Calculated properties

Calculations on hexagonal BN (P6₃/mmc, #194) ((0001) plane strained biaxially by +0.5%) with rVV10 yield a calculated VBM–CBM gap of 3.54 eV. Experimentally, unstrained BN (h-BN, P63/mmc) has a band gap of 5.97 eV (approximate).

Calculations on In4Al2Sb2PN3 (Pm) with GGA-PBEsol yield a ΔEf of -0.19 eV per atom.

Calculations on tetragonal YSc₂InN₄ (I4̄m2, #119) with PET-OMAD-S+D3(BJ) (machine-learned potential) yield a bulk elastic modulus of 187 GPa.

With r²SCAN+D3(BJ), we obtain for SiO2 (P6222) (+1.5% uniaxial strain along [1-100]) a volume of 13.7 Å³/atom. Experimentally, unstrained SiO2 (P6222) has a volume of 13.23 Å³/atom (diffraction).

With PW91, we obtain for hexagonal Be₂LuN₂Cl (P6̄m2, #187) (remark: doubtful) a hole effective mass (harmonic mean over directions) of 1.118 m₀.

With WC, we obtain for orthorhombic Mn₂FeCo (Pmm2, #25) (remark: doubtful) a DOS within ~0.2 eV of EF of 1.155 states/eV per atom and a Fermi velocity averaged over the Fermi surface of 2.724 10⁵ m/s.

With r²SCAN, we obtain for tetragonal BaCaZr₂O₆ (P4/mmm, #123) (in the SrCaZr₂O₆ lattice) a mean nearest-neighbor separation of 2.222 Å and an average nearest-neighbor distance at the 12-coordinate Ba site of 2.965 Å.

With GGA-PBEsol, we obtain for tetragonal Na₂SrV₄O₁₂ (P4/nbm, #125) (-1.5% [110] uniaxial strain) a calculated VBM–CBM gap of 2.98 eV.

Calculations on tetragonal Nb₄Ag (I4/mmm, #139) with GGA-PBEsol yield a calculated density of 9.144 g/cm³, a mean nearest-neighbor separation of 2.826 Å, a lattice parameter along the a axis of 3.337 Å, a unit cell dimension c of 15.64 Å and an average nearest-neighbor distance at the 14-coordinate Nb site of 3.017 Å.

With PBE0, we obtain for tetragonal Pb₂TiSnO₆ (I4mm, #107) (pressurized to 6 GPa) a calculated VBM–CBM gap of 4.33 eV.

Calculations on WMo (Cmme) with GGA-PBE yield a DOS within ~0.2 eV of EF of 0.548 states/eV per atom and a Fermi velocity averaged over the Fermi surface of 7.379 10⁵ m/s.

Calculations on tetragonal Fe₃Ni₂ (P4/mmm, #123) (+1.5% biaxial strain parallel to (100), zero out-of-plane strain) with EAM (force field) yield a strain energy per atom of 4.891 meV/atom and an average of the two in-plane principal stresses (tension taken as positive) of 4.407 GPa.

Calculations on CoAl7 (P2/m) (+1.5% biaxial strain in the (001) plane) with GGA-PBEsol yield a lattice parameter along the a axis of 4.790 Å, a b of 2.849 Å, a unit cell dimension c of 8.824 Å, a calculated density of 3.418 g/cm³, a mean nearest-neighbor separation of 2.654 Å and a smallest first-neighbour distance of aluminum of 2.560 Å.

With GGA-PBEsol, we obtain for rhombohedral Mn₂AsBr (R3m, #160) a DOS within ~0.2 eV of EF of 0.493 states/eV per atom, a Fermi velocity averaged over the Fermi surface of 2.617 10⁵ m/s and a max. atomic spin moment ms of 3.156 Bohr magnetons.

Calculations on cubic CdO (Fm3̄m, #225) with TPSS yield a volume of 13.3 Å³/atom. In the lab, it shows a volume of 12.94 Å³/atom (diffraction).

Calculations on orthorhombic CsSnClI₂ (Pmmm, #47) (-0.5% [010] uniaxial strain) with GGA-PBE yield an electron band mass of 0.79 m₀.